Computed values

Formula & Symmetry & Theory & Remark & Bulk modulus [GPa] & experimental value \\
\hline
Ti10Mn8FeNi & I4/mmm & DFT-PBEsol & - & 198 & - \\
CoCuMo & P2₁/m & MACE-MPA-0 (machine-learned potential) & - & 202 & - \\
AsN₂U₂ & P3̄m1 & SevenNet-0 (machine-learned potential) & - & 129 & - \\
AsIn₄P₂Sb & P3m1 & PET-OMat-S (machine-learned potential) & - & 47 & - \\
Al₅Cu₆W & Cmmm & PET-MAD-S 1.6 (machine-learned potential) & - & 131 & - \\
CdCrPt₂ & P4/mmm & DFT-r2SCAN & - & 170 & - \\
AlMgNbRu & F4̄3m & PET-OMat-S (machine-learned potential) & - & 150 & - \\
CdK₂O₄Ti & I4̄ & DFT-HSE06 & doubtful: it relaxed to a cell whose proportions differ from the given one's by over 8% & 48 & - \\
Al₆Eu₂Ge₆Y & P3̄1m & PET-OMat-S (machine-learned potential) & - & 64 & - \\
FHLa₂Se₂ & P6̄m2 & PET-MAD-S 1.6+D3(BJ) (machine-learned potential) & - & 77 & - \\
bcc Fe & Im3̄m & DFT-PBEsol & - & 227 & bulk modulus = 162 GPa (high-pressure X-ray diffraction) \\
MoN₂Ti & R3̄m & MACE-MPA-0 (machine-learned potential) & - & 278 & - \\